| Compound | Space group | System | Method | Remark | Result | experiment |
|---|---|---|---|---|---|---|
| TiCrP | P$\bar{6}$2m | - | DFT (r2SCAN) | - | energy of formation -0.9 eV per atom | - |
| CaMg$_{3}$Zn$_{2}$As$_{4}$ | P$\bar{3}$m1 | - | DFT (r2SCAN) | - | energy of formation -0.8 eV per atom | - |
| YAgS$_{2}$ | R$\bar{3}$m | - | DFT (r2SCAN) | without LO-TO splitting | top optical phonon 277 cm⁻¹ | - |
| SrPtSb | P$\bar{6}$m2 | - | DFT (r2SCAN) | - | resistivity at 300 K 26 μΩ cm | - |
| orthorhombic K2RhCl5·H2O | Pnma | - | r2SCAN+rVV10 | - | density 2.85 g/cm³; energy above competing phases -9 meV/atom; cohesive energy 3.47 eV/atom | - |
| La$_{2}$Si$_{6}$O$_{15}$ | R$\bar{3}$c | - | DFT (r2SCAN) | - | volume 14 Å³ per atom | - |
| Ti$_{2}$TaMo$_{2}$S$_{2}$ | I4/mmm | - | r2SCAN, from the optical spectrum | - | plasma energy of the free electrons 3.77 eV | - |
| LaPSeS$_{3}$ | Pnnm | - | DD-r2SCANH with spin-orbit coupling | - | calculated band gap 2.9 eV | - |
| CrSBr | Pmmn | start: r²SCAN | G0W0@r2SCAN | - | band gap by G0W0 from r2SCAN 1.97 eV; least direct gap within one spin by G0W0 from r2SCAN 1.99 eV; splitting of the conduction edge between the spins by G0W0 from r2SCAN 0.84 eV; splitting of the valence edge between the spins by G0W0 from r2SCAN 0.65 eV | optical gap = 1.37 eV (20 K, exciton resonance from polarised reflectance) |
| Bi$_{2}$GeTe$_{4}$ | R$\bar{3}$m | - | r2SCAN+rVV10 | - | net moment 0.0 μB per atom | - |
| Nb9S | Amm2 | - | DFT (r2SCAN) | - | volume 18 Å³ per atom | - |
| MoIrSi | Pnma | - | DFT (r2SCAN) | - | calculated band gap 0.0 eV | - |
| InNbF6 | R-3 | - | r2SCAN+rVV10 | - | energy above competing phases -45 meV/atom | - |
| monoclinic AgAlWO5 | Cc | - | DFT (r2SCAN) | - | calculated band gap 2.5 eV | - |
| VSbO4 | C2 | - | at 0 K, r2SCAN | - | largest clamped Pockels coefficient r 15.68 pm/V; largest clamped n³r 236.3 pm/V; clamped n³r over the permittivity along the field in the best direction 11.26 pm/V | - |
| Na$_{2}$BaAg$_{2}$Se$_{3}$ | P$\bar{4}$m2 | - | r2SCAN+rVV10 | - | energy of formation -1.1 eV per atom | - |
| Sc$_{2}$O$_{2}$S | P6$_{3}$/mmc | - | rev-vdW-DF2 | - | net moment 0.0 μB per atom | - |
| MgNi$_{3}$Be$_{2}$ | P6/mmm | - | DFT (r2SCAN) | - | energy of formation -0.2 eV per atom | - |
| NbMoB$_{4}$ | P6/mmm | - | DFT (r2SCAN) | - | width of the hyperbolic range of photon energy 0.00 eV; chroma C* 3; lightness L* 88; redness a* 0.00; yellowness b* 3; share of sunlight that a flat surface absorbs 24 % | - |
| Sr2TiTaO5S | P4mm | - | DFT (r2SCAN) | - | volume 14 Å³ per atom | - |
| Ta$_{2}$O$_{4}$IBr | Amm2 | - | r2SCAN+rVV10 | - | density 7.27 g/cm³; energy above competing phases 2 meV/atom; cohesive energy 6.33 eV/atom | - |
| Rb$_{4}$OF$_{2}$ | Cmmm | - | DFT (r2SCAN) | - | density 3.50 g/cm³; energy above competing phases 29 meV/atom | - |
| Ti$_{5}$N$_{4}$S | R$\bar{3}$m | - | DFT-PBEsol | - | phonon-limited resistivity at 300 K along the best direction 48.80 μΩ cm; ratio of the highest to the lowest resistivity by direction 2.40; phonon-limited resistivity at 77 K by Ziman's formula 4.78 μΩ cm; rise of the phonon-limited resistivity with temperature at 300 K 0.427 % per K; Drude lifetime of the electrons at 300 K 5.2 fs; plasma energy in PBEsol 3.93 eV | - |
| Pd3In | Pm-3m | - | DFT (r2SCAN) | - | density 11.27 g/cm³; cohesive energy 4.15 eV/atom; states at Fermi level 0.747 per eV per atom | - |
| BaGa$_{2}$Se$_{4}$ | Cccm | - | a fit to the RPA's screening (on r2SCAN's bands) | - | inverse range of the screening 1.19 Å⁻¹ | - |
| ZnSc$_{2}$O$_{4}$ spinel | - | - | DFT (r2SCAN) | - | net moment 0.0 μB per atom | - |
| SiHCl | Pnma | - | r2SCAN+rVV10 | - | energy of formation -0.6 eV per atom | - |
| Sr$_{3}$Be$_{2}$P$_{2}$F$_{4}$ | I4/mmm | temperature: 300 | Boltzmann equation in PET-OMAD (on a structure that the potential relaxed and DFT didn't) | - | mean lattice thermal conductivity at 300 K by the Boltzmann equation in a learned potential 6.10 W/(m K); lattice thermal conductivity in its best direction at 300 K by the Boltzmann equation in a learned potential 8.00 W/(m K); lattice thermal conductivity in its worst direction at 300 K by the Boltzmann equation in a learned potential 2.40 W/(m K); ratio of the best direction's lattice thermal conductivity to the worst's at 300 K by the Boltzmann equation in a learned potential 3.38; mean lattice thermal conductivity with one isotope of each element at 300 K by the Boltzmann equation in a learned potential 6.20 W/(m K); mean width of the phonons, as a share of their frequency, at 300 K by the Boltzmann equation in a learned potential 1.7 % | - |
| SrThO$_{2}$Te | Cmcm | - | hybrid DFT (HSE06) | - | net moment 0.0 μB per atom | - |
| BaAu$_{2}$In$_{2}$ | Pnma | - | DFT (r2SCAN) | - | density 9.62 g/cm³; energy above competing phases -17 meV/atom; cohesive energy 3.39 eV/atom; states at Fermi level 0.55 per eV per atom | - |
| RuPb2H6 | Fm-3m | - | G0W0 with spin-orbit coupling | - | calculated band gap 2.0 eV | - |
| NaMgBN$_{2}$ | I$\bar{4}$m2 | - | DFT (r2SCAN) | - | electronic permittivity 3.27; lowest optical vibration at Γ 76 cm⁻¹; highest vibration at Γ, with the longitudinal shift 1876 cm⁻¹; mean frequency of the polar vibrations 94 cm⁻¹ | - |